Simulation summary

Formula; Symmetry; System; observed; Functional; Remark; Result
beta-Li2TiO3; C2/c; -; -; DFT-r2SCAN; -; "shear modulus of elasticity 80 GPa; Young modulus 196 GPa"
monoclinic Ni₁₁O₁₂; C2; -; -; r2SCAN+U; -; density 6.49 g cm⁻³
rhombohedral Li₃Ta₈Ir₈Al₃Sn₅(112̄0) surface; R3m; -; -; DFT-r2SCAN; -; WF 4.17 eV
orthorhombic SnVO₄; Cmmm; -; -; r2SCAN+rVV10; -; theoretical electronic band gap 0.60 eV
tetragonal TiTaCo(213) surface; I4mm; -; -; DFT-PBEsol; -; surface formation energy 2.72 J m-2
tetragonal Rb₃MoO₅; I4/mcm; -; -; r2SCAN+U; -; mean atomic volume 20.3 Å3/atom
monoclinic Cr₂ZrTe₄; P2₁/m; -; -; r2SCAN+rVV10; -; "shear modulus of elasticity 31 GPa; Young modulus 77 GPa"
trigonal Mo₄PdAuN₂(0001) surface; P3̄m1; -; -; DFT-r2SCAN; -; WF 5.07 eV
monoclinic Nb₃O₇; P2₁/m; -; -; r2SCAN+rVV10; -; bulk modulus B 76 GPa
rhombohedral TlNb₂S₄; R3̄m; -; -; r2SCAN+rVV10; the magnetic order is undecided; magnetic moment 0.06 μB per atom
tetragonal CsRuIrSi₂; I4̄m2; -; -; DFT-r2SCAN; -; magnetic moment 0.00 μB per atom
orthorhombic CsCuHfS₃(011) surface; Cmcm; -; -; DFT-r2SCAN; -; surface formation energy 0.45 J m-2
triclinic HgGaO₂; P1̄; -; -; DFT-HSE06; -; "theoretical minimum direct band gap 1.46 eV; theoretical band gap including spin-orbit coupling 0.27 eV"
orthorhombic Y₃Ni₁₃Ru₂(210) surface; Cmmm; -; -; DFT-r2SCAN; -; surface formation energy 2.11 J m-2
rhombohedral CaTa₄C₅; R3̄m; -; -; DFT-PBEsol; -; mean atomic volume 11.7 Å3/atom
monoclinic Ba₂VSe₄; P2₁/m; -; -; DFT-HSE06; -; theoretical electronic band gap 1.68 eV
BaGe4O9; P-6c2; -; BaGe4O9 (P3): volume = 13.17 Å³/atom (diffraction); DFT-r2SCAN; -; mean atomic volume 14.2 Å3/atom
tetragonal CaRh₂Si₂(105) surface; I4/mmm; -; -; DFT-r2SCAN; -; surface formation energy 1.46 J m-2
MgV2O4; I41/amd; (110) surface; -; DFT-r2SCAN; may be polar; surface formation energy 1.62 J m-2
monoclinic YBi₂ScO₈; P2/c; -; -; r2SCAN+rVV10; -; "density 7.22 g cm⁻³; decomposition energy ΔE_d (compound minus competing phases) 39 meV/atom; atomization energy per atom 5.25 eV atom⁻¹"
Zr2CN; I41/amd; -; -; DFT-r2SCAN; -; bulk modulus B 247 GPa
hexagonal PdTe₃; P6₃mc; -; -; r2SCAN+rVV10; -; "E_exf 27.4 meV Å⁻²; exfoliation energy without dispersion correction 9.8 meV Å⁻²"
triclinic CuAlCOCl₄; P1̄; -; volume = 24.41 Å³/atom (298 K, diffraction); r2SCAN+rVV10; -; mean atomic volume 22.6 Å3/atom
RhSnCl5; P212121; In on Sn's site; -; r2SCAN+rVV10, against HSE06's band edges; relaxed again to a b axis 7% shorter than its try's; "E_C − E_D 1.56 eV; acceptor transition level relative to the valence band maximum 1.67 eV; ionisation energy of the defect's deepest level with respect to the closer band edge 1.56 eV; acceptor-related photoluminescence band maximum ħω_max 1.48 eV; classical energy barrier to non-radiative capture at the defect 2.01 eV"